AlVTe2O8 in P21/c by LAK → lattice constant a 8.111 Å, lattice constant b 4.833 Å, lattice constant c 17.802 Å, cell angle β 112.71 degrees; vs experiment: a = 7.935 Å (298 K, X-ray diffraction, on the paper's own axes)
gamma-CuI in F-43m by SCAN → TO phonon at Γ 125 cm⁻¹; vs experiment: zone-centre TO phonon = 16.6 meV (zincblende, 4 K)
rutile tin(IV) oxide, on the r2SCAN structure by PBEsol with ACBN0's U's → theoretical band gap 4.1 eV; vs experiment: band gap = 3.6 eV (300 K, optical)
inverse spinel magnesium thioindate in Imma, orthorhombic by rVV10 → isotropic shear modulus 24.8 GPa, isotropic Young's modulus 66.1 GPa, isotropic Poisson's ratio 0.332
K2PdSe10 in Pbam, orthorhombic by HSEsol → volume 29 Å³ per atom
Ta4AlC3 in P6_3/mmc, hexagonal by r2SCAN0 → lattice constant a 3.114 Å, lattice constant c 24.051 Å; vs experiment: a = 3.09, c = 23.7 Å (β)
mullite-type Bi2Fe4O9 by GGA-PBEsol → volume 13 Å³ per atom; vs experiment: volume = 13.34 Å³/atom (diffraction)
chalcopyrite cadmium silicon diarsenide by HSEsol → static dielectric constant 13
alpha-Bi2O2(SeO3) in Aem2 by r2SCAN+D4 → formation energy -1.2 eV per atom; vs experiment: formation enthalpy = -902.5 kJ/mol (298.15 K, determinations scatter widely, none recommended, solution calorimetry)
BiO(IO3) (bismuthyl iodate) in Pca2_1, orthorhombic by HSE → theoretical least direct gap 4.08 eV
cubic barium difluoride in Fm-3m, cubic by LAK → bulk modulus 64 GPa; vs experiment: bulk modulus = 57 GPa (cubic, 293 K, polycrystal average from single-crystal data)
Cs4Ge(P2Se6)2 in Pca21 by GGA-PBEsol (remark: it relaxed far from the starting structure) → theoretical band gap 1.4 eV; vs experiment: Cs4Ge(P2Se6)2 (orthorhombic): band gap = 2.0 eV
gamma-silver monoiodide, on the r2SCAN+rVV10 structure by r2SCAN+rVV10 with independent particles and HSE06's gap → electronic permittivity 4.61; vs experiment: electronic permittivity = 4.9 (zincblende)
ZnCr2Se4 in Fd-3m, cubic by B3LYP → theoretical least direct gap 1.71 eV; vs experiment: optical gap = 1.28 eV (at room temperature, by optical measurement, on a single crystal)
SmAlO3 in Pnma by PBE0 → formation energy -3.5 eV per atom; vs experiment: formation enthalpy = -1790 kJ/mol (perovskite, 298 K)
orthorhombic SiP in Cmc21 by optB86b-vdW → lattice constant a 3.527 Å, lattice constant b 20.576 Å, lattice constant c 13.592 Å; vs experiment: a = 3.526, b = 20.563, c = 13.666 Å (293 K, diffraction, on the paper's own axes)
chalcopyrite CuGaTe2 in I-42d by r2SCANh → bulk modulus 55 GPa; vs experiment: bulk modulus = 44 GPa (chalcopyrite)
NaCl-type lanthanum monotelluride by MS2 → elastic constant C33 155 GPa, elastic constant C44 8.1 GPa, elastic constant C66 8.1 GPa
EuCdGeSe4 in Ama2 by GGA-PBEsol → spin moment of Eu 6.72 μB
TbVO4 in I41/amd by SCAN → formation energy -3.3 eV per atom
Ba2SmInSe5 in Cmc2_1, orthorhombic by r²SCAN → volume 31 Å³ per atom; vs experiment: volume = 29.67 Å³/atom (153 K, diffraction)
gadolinium orthoaluminate perovskite, on the r2SCAN+rVV10 structure by HSE (remark: on the structure from r²SCAN+rVV10) → electronic permittivity 3.93
L12 ScRh3 by PET-OMATPES (a learned potential that was trained on r2SCAN), at its own relaxed structure and not DFT's → volume 15 Å³ per atom; vs experiment: volume = 14.83 Å³/atom (diffraction)
Pb3BiV3O12 in Cc, monoclinic, on the r2SCAN structure by HSE → theoretical band gap 3.7 eV